{"compound": "monoclinic Ag₂CO₃", "method": "r²SCAN", "lattice constant a [Å]": 3.180, "lattice constant b [Å]": 9.643, "lattice constant c [Å]": 4.903, "experimental value": "a = 4.852, b = 9.549, c = 3.254 Å (295 K, synchrotron X-ray powder diffraction, on the paper's own axes)"}
{"compound": "ZnNi₈Co₂", "space_group": "C2/m", "method": "SevenNet-l3i5 (machine-learned potential)", "volume [Å³ per atom]": 11.0}
{"compound": "Ag2Cu3Al2", "space_group": "P3m1", "method": "vdW-DF3-opt2", "density of states within about 0.4 eV of the Fermi level [states/eV per atom]": 0.244}
{"compound": "Te₂O₃F₂", "space_group": "P1̄", "system": "2D form, 2-layer stack", "method": "HISS+SOC", "electron affinity [eV]": 3.14}
{"compound": "ZrNiSi2", "space_group": "Cmcm", "system": "(001) surface, 3.8 Å film", "method": "r²SCAN", "work function [eV]": 4.60}
{"compound": "AlN", "space_group": "F4̄3m", "method": "HSE06+BSE", "refractive index at 589 nm with excitons": 2.209, "experimental value": "AlN (P63mc): refractive index 2.15 (infrared)"}
{"compound": "Zn₂CuTa", "space_group": "P4/mmm", "method": "GGA-PBEsol", "elastic Debye temperature [K]": 342.6}
{"compound": "W₄TaS₈Se₂", "space_group": "Cm", "system": "2D form, 1L nanosheet", "method": "optB88-vdW", "remark": "doubtful: it includes the strain energy of another functional's geometry", "formation energy [eV per atom]": -0.90}
{"compound": "LiOH", "space_group": "P4/nmm", "system": "neutral H vacancy, 24-atom cell", "method": "r2SCAN+D4", "net spin moment of the cell [μB]": 1, "largest spin moment on one atom [μB]": 0.810}
{"compound": "NbKO₃", "space_group": "Amm2", "system": "neutral Nb on the K site, periodic cell with 30 atoms", "method": "mTASK", "remark": "doubtful: the moment doesn't fit the electron count, so bands are partly filled on this k-mesh", "net spin moment of the cell [μB]": 0.815, "largest spin moment on one atom [μB]": 0.868}
{"compound": "NbBi₃O₇", "space_group": "C222₁", "system": "neutral vacancy on the Nb sublattice, supercell size: 44 atoms, reference: pure elements", "method": "r²SCAN", "remark": "doubtful", "formation energy [eV]": 13.21}
{"compound": "Sn₃Au₃K", "space_group": "Pmmn", "system": "(100) facet, d_slab = 7.0 Å", "method": "r²SCAN", "remark": "doubtful: the k-mesh, or the interpolation on it, may be too coarse", "density of states within about 0.2 eV of the Fermi level [states/eV per atom]": 0.333}